At the r2SCAN level, Sc2Mg2Hf in I4/mmm shows a CIE L* of 83, an a* of -4, a CIE b* of 9 and a C* (CIELAB color) of 10.

According to r2SCAN, C2 Co1 Nb4 S4 in P2/m, No. 10 has an E$_{F}$-referenced center of mass of the occupied S 3p partial DOS of -4.23 eV.

In experiments on SrSiO3 (Pm-3m), the bulk modulus is 211 GPa (diamond-anvil cell P-V data). According to r2SCAN, delta′-SrSiO3 in P21/c has a band gap pressure coefficient of 68.2 meV/GPa, a theoretical band gap volume deformation potential of -5.83 eV, a theoretical logarithmic volume derivative of the minimum direct bandgap of -6.09 eV and a bulk modulus −V(∂P/∂V) of 85.4 GPa.

At the r2SCAN level, Cs1 H6 Na1 Ni1 in P312, No. 149 shows an electron effective mass m$_{n}$* (density of states) of 3.4 m_0, a conduction-band effective DOS at room temperature of 1.5e+20 cm⁻³, an energy separation between the two lowest conduction bands of 0.73 eV, an effective mass (holes) of 28 m_0, a valence-band density-of-states effective mass of 15 m_0 and an effective density of states for holes at room temperature of 1.4e+21 cm⁻³.